GGA-PBEsol run on ZrAu2 (I4/mmm) finished: average volume per atom = 18.2 A^3/atom
GGA-PBEsol run on InAl4N5 (Imm2), -3% biaxial strain in the (001) plane finished: average volume per atom = 11.0 A^3/atom
HSE run on Rb2NaAuO (P4/mmm) finished: average volume per atom = 29.4 A^3/atom
r²SCAN run on Sn2GePb5 (Pm) finished: average volume per atom = 37.8 A^3/atom
BEEF-vdW run on GaAlN2 (P3m1), +2.4% biaxial strain in the (10-10) plane finished: average volume per atom = 11.7 A^3/atom
PET-OMat-S+D3(BJ) (machine-learned potential) run on chalcopyrite GaAlP2 finished: average volume per atom = 20.2 A^3/atom
HSE06+D3(BJ) run on Ti2Mo2S5Se3 (P3m1) finished: average volume per atom = 18.2 A^3/atom
HSE run on KSc2BiO6 (R3), at 8 GPa finished: average volume per atom = 12.7 A^3/atom
PET-OMat-S (machine-learned potential) run on YHfB4 (P6/mmm) finished: average volume per atom = 10.9 A^3/atom
HSEsol+SOC run on TiTa2C2 (Immm) finished: average volume per atom = 12.4 A^3/atom
PET-MAD-S 1.6 (machine-learned potential) run on β-TaNO (P21/c), +2% biaxial strain in the (001) plane finished: average volume per atom = 11.0 A^3/atom; vs measured: unstrained TaNO (P21/c): volume = 10.66 Å³/atom (diffraction)
vdW-DF-cx run on Hg5SSeTe3 (Cm) finished: average volume per atom = 30.9 A^3/atom
PET-OMAD-S (machine-learned potential) run on K2CdBr3Cl (Cm) finished: average volume per atom = 30.6 A^3/atom
HSE06+D3(BJ) run on Bi3InS6 (R3m), +4.5% biaxial strain in the (0001) plane finished: average volume per atom = 24.8 A^3/atom
GGA-PBEsol run on Nb2Si3C5 (R3m) finished: average volume per atom = 11.7 A^3/atom
r²SCAN run on Ge5SiN8 (F-43m), -1.5% biaxial strain in the (111) plane finished: average volume per atom = 9.4 A^3/atom